monoclinic Bi2CoSnO6 (P21/c) by r2SCAN+U+rVV10 → E_form -1.52 eV per atom
orthorhombic Sb2Se3 (Pnma) by r2SCAN+rVV10 → E_form -0.29 eV per atom; vs observed: formation enthalpy = -128 kJ/mol, or -0.265 eV per atom (at 298.15 K, by direct synthesis calorimetry)
monoclinic Al(AsF6)F2 (C2/m) by r2SCAN meta-GGA → E_form -2.87 eV per atom
orthorhombic CsNa2YBi2 (Pbcm) by r2SCAN meta-GGA → E_form -0.72 eV per atom
monoclinic Rb3Y2(AsO4)3 (C2/c) by r2SCAN meta-GGA → E_form -2.30 eV per atom
triclinic KSr2Ni2O6 (P-1) by r2SCANh → E_form -1.89 eV per atom
orthorhombic SrMoFe (Cmcm) by r2SCAN meta-GGA → E_form 0.20 eV per atom
hexagonal Cs2PtGe3 (P-62m) by r2SCAN meta-GGA → E_form -0.31 eV per atom
Pd5As3 (C2) by r2SCAN+rVV10 → E_form -0.31 eV per atom
tetragonal LaAg3Sb2 (P4/nmm) by r2SCAN+rVV10 → E_form -0.56 eV per atom
RbScCl3 (P63/mmc) by HSEsol → E_form -2.15 eV per atom
orthorhombic YPdGe (Pmmn) by r2SCAN meta-GGA → E_form -1.05 eV per atom